Simulation summary

Crystal	Symmetry	System	Method	Remark	Result	observed
LiAlS2	R3m	-	HSE06@PBE	-	calculated lowest direct band-gap energy E_dir 2.588 eV	-
Mo2S2SeTe	P3m1, #156	neutral V_Se, 24-atom cell, μi = μi(pure element)	DFT (LDA)	doubtful: it includes the strain energy of another functional's geometry	formation energy 3.2 eV	-
monoclinic Nb6C5	-	B_C (site 1 of 3), doped with 20% boron	DFT (LDA)	-	a 5.436 Å; b-axis lattice constant 9.436 Å; c-axis length 5.439 Å; ⟨d⟩ from the doped site to its 6 NNs 2.236 Å; change in cell volume per atom 1.415 %	-
MgZnCd2F8	Immm, #71	-	DFT-PBEsol	-	ΔH_mix relative to MgCdF4 (Cmmm) and ZnCdF4 (Cmmm) 0.131 meV/atom	-
antifluorite dimagnesium silicide	-	(110)-oriented surface, 6.7 Å thick layer	RPBE	-	calculated energy band gap 0.0 eV	bulk Mg2Si (antifluorite, Fm-3m): band gap 0.77 eV (0 K)
InGaN2	P-4m2, #115	-	DFT-PBE	-	atomic volume 14 Å³/atom	-
4H-gallium monoselenide	-	-	PBEsol+D3(BJ)	-	electron effective mass m* 0.11 mₑ	GaSe (phase not stated): electron mass 0.3 m_e (along c, direct-gap conduction band minimum)
titanium monosulphide (TiS)	P6_3/mmc, #194	-	DFT-PBE	doubtful: it includes the strain energy of another functional's geometry	heat of formation -1.5 eV/atom	formation enthalpy -282.1 kJ/mol (298.15 K)
wurtzite zinc monosulfide	P6_3mc, #186	(10-10)-oriented surface, 9.8 Å thick layer	DFT-PBEsol	-	electron affinity (EA) 3.7 eV	ZnS (phase not stated): electron affinity 3.9 eV (300 K)
Cd3S2Se	P3m1, #156	neutral V_S (site 2 of 2), 24-atom cell, μi = μi(pure element)	DFT-PBE	-	formation energy 2.6 eV	-
SrMgSe2	R-3m, #166	neutral V_Se, biaxially strained by -1.5% in the (0001) plane ({111} in cubic notation), cell of 28 atoms, elemental reference states	DFT-PBEsol	-	formation energy 4.2 eV	-
L12 TaCo3	Pm-3m	neutral Ta vacancy, 32-atom cell	DFT-PBEsol	-	mean outward displacement of first-shell atoms from the defect site -0.100 Å; largest displacement magnitude among host-lattice atoms 0.100 Å	-
Pb2CSe2	I-4m2, #119	As_C, 1 of 5 replaced	PBE+D3(BJ)	-	D(E) averaged from about 0.4 eV below to about 0.4 eV above EF 0.279 states/eV per atom	-
Mg3Zn2O5	C2/m, #12	-	DFT-PBEsol	-	incompressibility 168 GPa	-
indium monobismuthide (InBi)	P6_3/mmc, #194	(10-10)-oriented surface, 10.8 Å thick layer	PBE+D3(BJ)	doubtful: it includes the strain energy of another functional's geometry	γ_surf 0.6 J/m^2	-
Pt2GeSi	Pmc21	(010) surface, 18.1 Å film	WC	-	E_vac − EF 4.7 eV	-
WSSe	R3m, #160	2D slab, number of layers: 1	LDA+SOC	-	calculated lowest direct band-gap energy E_dir 1.497 eV	WSSe (alloy, P63/mmc): optical gap 1.77 eV (1 layer, micro-photoluminescence peak)
MgSnN2	R3m	(11-20) surface, 3.4 Å film	DFT-PBEsol	-	average nearest-neighbor distance 1.954 Å; distance between the top and bottom atomic planes of the slab 1.829 Å; shortest interatomic distance d_min 1.942 Å	-
Ba3ZrTi2O9	Amm2	neutral Ba vacancy (site 1 of 2), 30-atom cell	DFT (LDA)	doubtful: the moment doesn't fit the electron count, so bands are partly filled on this k-mesh	net spin magnetisation per cell 1.427 Bohr magnetons; largest on-site spin moment 0.195 Bohr magnetons	-
Nb6BiSb	Pm-3	neutral Sb vacancy, 32-atom cell, from the pure elements	DFT-PBEsol	-	formation energy 5.8 eV	-
InGaPAs	Cm, #8	-	HSEsol	-	calculated energy band gap 0.6 eV	-
1T-hafnium(IV) selenide	-	2D slab, 2L	r2SCAN+rVV10	-	E_vac − E_VBM 5.8 eV	-
LaBi2	Cmce, #64	(110)-oriented surface, 9.2 Å thick layer	vdW-DF-cx	doubtful: it includes the strain energy of another functional's geometry	γ_surf 1.0 J/m^2	-
thallium thiogallate (TlGaS2)	P3m1, #156	-	PBE+D3(BJ)	-	heat of formation -0.4 eV/atom	-